First-principles data

In the lab, unstrained CsPbBr3 (Pnma) shows a volume of 39.83 Å³/atom (diffraction). CsPbBr3 in I4/mcm (-0.8% biaxial strain in the (110) plane) was studied in r2SCAN, where its cell volume per atom equals 40 A^3/atom.
Within PBEsol, TaLa2NaS6 in #14 is found to have a cell volume per atom of 22 A^3/atom.
Within PBEsol, LiKO in #64 (shear strain of +0.75% between the [100] and [010] directions) (remark: without LO-TO splitting) is found to have a highest optical phonon frequency at Γ of 673 cm⁻¹.
Within r2SCAN, In4SbPBi2 in #82 (+3% isotropic strain within the (001) plane) is found to have a strain along the (001) plane normal of -3.394 %.
Experimentally, unstrained GaTe (C2/m) has a highest zone-centre phonon of 284 cm⁻¹ (Raman scattering). Within optB88-vdW, rock-salt GaTe in Fm-3m (+1.5% biaxial strain in the (001) plane) (remark: without LO-TO splitting) is found to have a highest optical phonon frequency at Γ of 94 cm⁻¹.
MgS in P4/nmm was studied in HSE06+D3, where its calculated lowest direct band-gap energy E_dir equals 3.748 eV.
In3KF4 in #6 was studied in PBEsol, where its ⟨ε∞⟩ equals 5.893 and its long-wavelength index of refraction (isotropic average) equals 2.428.
Within MACE-MPA-0 (machine-learned potential), CdHfO3 in R3c is found to have a formation enthalpy of -2.7 eV/atom.
SnAl4O8 in #12 was studied in B3LYP, where its calculated lowest direct band-gap energy E_dir equals 5.883 eV.
Ni2ScSi2 in #139 was studied in r2SCAN, where its lowest zone-centre optic mode frequency (negative when imaginary) equals 174.9 cm⁻¹.
Within HSE06, SnZn2Cs2Te4 in #12 is found to have a cell volume per atom of 37 A^3/atom.
Within r2SCAN, Ga5P3Sb2 in #119 is found to have a calculated band gap of 0.8 eV.
Within PBEsol, HfScMg in #156 (remark: without LO-TO splitting) is found to have a highest optical phonon frequency at Γ of 232 cm⁻¹.
Within PBEsol, Al5AgPd4 in #123 (remark: without LO-TO splitting) is found to have a highest optical phonon frequency at Γ of 328 cm⁻¹.
AlIn2Sc3N6 in #10 was studied in DD-PBE0, where its calculated band gap equals 1.7 eV.
Heusler Rh2CuSn in Fm-3m was studied in LDA, where its formation enthalpy equals -0.3 eV/atom.
Within r2SCAN, Co4W2NbZrTa4 in #38 (+1.5% (001) biaxial strain, out-of-plane dimension fixed) is found to have a density of states within about 0.4 eV of the Fermi energy of 0.906 states/eV per atom, an E(ε) − E(0) of 10.32 meV per atom and an average in-plane normal stress (+ tensile, − compressive) of 6.860 GPa.
Within HSE06, Na2CsRbSeS in #44 is found to have a formation enthalpy of -1.2 eV/atom.
Nb3W4 in #166 was studied in HSE06, where its formation enthalpy equals -0.1 eV/atom.
In the lab, YNbO4 (monoclinic fergusonite, C2/c) shows a band gap of 4.55 eV (powder, UV-vis diffuse reflectance). YNbO4 in Cmmm was studied in QSGW, where its calculated band gap equals 5.0 eV.
AlPd2Nb in #123 was studied in LDA, where its formation enthalpy equals -0.7 eV/atom.
Within r2SCAN, Cs5HBr2F2 in #12 is found to have a ⟨ε∞⟩ of 2.524 and a long-wavelength index of refraction (isotropic average) of 1.589.
Within vdW-DF-cx, chalcopyrite InCuS2 (+1.5% isotropic strain within the (001) plane) is found to have an E(ε) − E(0) of 2.602 meV per atom and an average in-plane normal stress (+ tensile, − compressive) of 0.998 GPa.
Within PBEsol, TiNi4Au in F-43m is found to have a formation enthalpy of -0.4 eV/atom.
SnAlNaS4 in #82 was studied in SevenNet-l3i5 (machine-learned potential), where its C44 equals 13.58 GPa, its ν_VRH equals 0.298, its longitudinal sound velocity vl (polycrystalline) equals 3.716 km s⁻¹, its vt (polycrystal) equals 1.992 km s⁻¹ and its ΘD (elastic) equals 220.8 K.
PtTe2 in P-3m1 (+0.75% shear strain between [1-100] and [11-20]) was studied in HSE06 (remark: without LO-TO splitting), where its highest optical phonon frequency at Γ equals 177 cm⁻¹.
As measured, CaF2 (fluorite, Fm-3m) has a highest zone-centre phonon of 320 cm⁻¹ (Raman spectroscopy). cotunnite-type CaF2 was studied in r2SCAN (remark: without LO-TO splitting), where its highest optical phonon frequency at Γ equals 428 cm⁻¹.
Within r2SCAN+SOC, CaAu2Si2 in I4/mmm is found to have a formation enthalpy of -0.5 eV/atom.
K3TeO3F3 in #146 was studied in r2SCAN+D4, where its cell volume per atom equals 17 A^3/atom.
Within PBEsol, Zr3LaN4 in #221 is found to have a K0 of 221 GPa.
Within LDA, Mn7Al2 in P-3m1 is found to have a density of states within about 0.2 eV of the Fermi energy of 1.079 states/eV per atom, a spin polarization near the Fermi level of 57.94 % and a largest atomic spin magnetic moment of 1.697 μB.
Within HSE06, Cd2Pb2SSe3 in #6 (shear strain of +3.6% between the [001] and [010] directions) is found to have an average nearest-neighbor distance ⟨dNN⟩ of 2.827 angstrom, a shortest Se–X distance (X in the first shell) of 2.790 angstrom and a largest Se–ligand distance in the first coordination shell of 3.091 angstrom.